DFT results

| Compound | Space group | System | expt. | Theory | Remark | Result |
|---|---|---|---|---|---|---|
| Al3Sb2As | Cmcm | - | - | HSE06 | doubtful: it includes the strain energy of another functional's geometry | energy of mixing from AlAs and AlSb in the P63/mmc structure 11.72 meV/atom |
| Mg3Y2Sc | P4/mmm | - | - | HSE06 | doubtful: it includes the strain energy of another functional's geometry | energy of formation -0.11 eV per atom |
| FrK2As | Fm-3m | (110) surface, 11.7 Å film | - | r²SCAN | - | surface energy 0.26 J/m² |
| BiZr2Sc | Cmcm | - | - | BEEF-vdW | doubtful: it includes the strain energy of another functional's geometry | energy of formation -0.34 eV per atom |
| Hf3Rh2In3 | P-62m | - | - | r²SCAN | - | density of states within about 0.4 eV of the Fermi level 0.438 states/eV per atom |
| ZnSn3O4 | Amm2 | sheet, layer count 1 | - | r²SCAN | doubtful | ionization potential 5.15 eV |
| Al4Ni3Rh | P4/mmm | - | - | r²SCAN+rVV10 | - | energy of formation -0.78 eV per atom |
| Co2RhLa6 | P-31m | - | - | r²SCAN | - | calculated band gap 0.00 eV |
| RhMn3Nb2 | P63/mmc | Cu_Rh defect, 1 out of 6 | - | HSE12s | doubtful: it relaxed to a cell whose proportions differ from the given one's by over 8% | density of states within about 0.4 eV of the Fermi level 0.568 states/eV per atom |
| MoWTa2O11 | R3m | Zr_Ta defect (site 2 of 2), 1 out of 4 | - | LAK | doubtful: it includes the strain energy of another functional's geometry | substitution energy 1.43 eV |
| Zr4FeCu3 | P4/mmm | (110) surface, 11.3 Å film | - | HSE03 | doubtful: it includes the strain energy of another functional's geometry | surface energy 1.70 J/m² |
| Re3Ta3S11Cl | P1 | pair arrangement: intermediate | - | HSE12s | doubtful: it includes the strain energy of another functional's geometry | interaction energy of the pair (negative for attraction) 0.744 eV |
| HgCd4Mg2Se7 | R3m | Hg_Mg^0 defect (site 2 of 2), 42-site supercell, all Δμ = 0 relative to the elemental phases | - | r²SCAN | - | defect formation energy 2.44 eV |
| AuCa2Sr | P4/mmm | V_Sr^0 defect, 32-site supercell, all Δμ = 0 relative to the elemental phases | - | OFR2 | doubtful: it includes the strain energy of another functional's geometry | defect formation energy 0.51 eV |
| HfTi3Ni4Si4 | P-43m | neutral Ni-on-Ti antisite, 24-atom cell, from the pure elements | - | r²SCAN | - | defect formation energy 3.86 eV |
| Ga3Al2N2P3 | Cm | - | - | PBEsol | - | shear modulus (Hill average) 63.12 GPa; Young's modulus (Hill average) 159.4 GPa; Poisson's ratio (Hill average) 0.263; Vickers hardness (empirical estimate) 9.531 GPa; longitudinal speed of sound in a polycrystal 7.006 km/s; transverse speed of sound in a polycrystal 3.974 km/s |
| Zn2AgY3 | P4/mmm | (110) surface plane, 10.0 Å thick film | - | r²SCAN+SOC | - | surface energy 1.14 J/m² |
| MgSr4Ba5 | P4/mmm | - | - | r²SCAN | - | energy of formation 0.00 eV per atom |
| In2Au8Ge | Immm | (001) surface plane, 11.8 Å thick film | - | TM | doubtful: it includes the strain energy of another functional's geometry | surface energy 1.33 J/m² |
| Al5Cu | P-3m1 | Ge_Al defect (site 3 of 3), 1 out of 20 | - | rSCAN | - | density of states within about 0.4 eV of the Fermi level 0.365 states/eV per atom |
| ordered Ta0.25Nb0.75NO | Cm | - | - | PBEsol | doubtful | mean electron mass 0.88 electron masses |
| VRbOBr4 | C2 | Br_i^0 defect, 28-atom supercell | - | rVV10 | doubtful: differences from other cells or methods may come from unequal k-meshes, smearings or other settings | largest spin moment on one atom 0.347 μB |
| Pt2GeSi2 | P-1 | neutral Pt vacancy (9-fold site), 30-atom cell, from the pure elements | - | HSE06 | doubtful: it includes the strain energy of another functional's geometry | defect formation energy 3.05 eV |
| PtAg3F7 | Cm | Li_i^0 defect, 33-atom supercell | - | PBEsol | - | largest shift of a host atom 0.334 Å |
| delafossite copper(I) gallium oxide | R-3m | vanadium on the gallium site, V doping level: 14.3% | undoped CuGaO2 (R-3m): band gap 2.55 eV (powder, optical absorption) | HSE06 | - | calculated widest gap near the Fermi level 2.631 eV; calculated gap between filled and empty levels 2.631 eV; net spin moment of the cell 2 μB; largest spin moment on one atom 1.865 μB |
| CsPbTlBr6 | P312 | (11-20) surface, 3.8 Å film | - | HSEsol+SOC | - | ionization potential 7.04 eV |
| ordered PtS0.25Se0.5Te1.25 | P3m1 | - | - | LDA | - | density of states within about 0.4 eV of the Fermi level 0.371 states/eV per atom |
| NbCa5N4F2 | Amm2 | - | - | HSE06 | - | density of states within about 0.4 eV of the Fermi level 0.181 states/eV per atom |
| ordered Hf0.5Zr0.5WC2 | C2/m | (010) surface plane, 4.7 Å thick film | - | r²SCAN | - | density of states within about 0.2 eV of the Fermi level 0.449 states/eV per atom |
| InAg2Sr2 | C2/c | (010) surface plane, 12.2 Å thick film | - | HSE12s | - | calculated band gap 0.00 eV |
| In2Cu9Ti | C2/m | - | - | v2-sregTM | - | density of states within about 0.4 eV of the Fermi level 0.528 states/eV per atom |
| Zn3CdMg3O7 | Cm | V_Mg^0 defect (site 1 of 3), 28-site supercell, all Δμ = 0 relative to the elemental phases | - | r²SCAN | - | defect formation energy 8.68 eV |